We ran DFT (r2SCAN) on SrP2 in P21/m and found that its volume is 23 Å³/atom.

We ran DFT-PBEsol on orthorhombic Mg2Be2S3Te in Pmmm and found that its volume is 17 Å³/atom.

We ran DFT-PBEsol on triclinic NiAsO2 in P1 (spins alternating (110) planes) and found that its volume is 13 Å³/atom.

When bcc In is calculated with PET-OMat-S (machine-learned potential), the volume is 28 Å³/atom. When In (I4/mmm) is measured, the volume is 26.02 Å³/atom (diffraction).

We ran DFT (r2SCAN) on rhombohedral CdHg2S2Se in R3m and found that its volume is 27 Å³/atom.

When rhombohedral ordered Sn0.5Ge0.5Se in R-3m (+1% uniaxial strain along [11-20]) is calculated with DFT (r2SCAN), the volume is 25 Å³/atom.

When monoclinic C6F4I2 in P2_1/c (at 1.5 GPa) is calculated with HSE06+D3, the volume is 16 Å³/atom. In experiments on C6F4I2 (P21/c) at ambient pressure, the volume is 17.39 Å³/atom (180 K, diffraction).

When tetragonal Ti2SiSbTe2 in P-4m2 is calculated with r2SCAN+rVV10, the volume is 21 Å³/atom.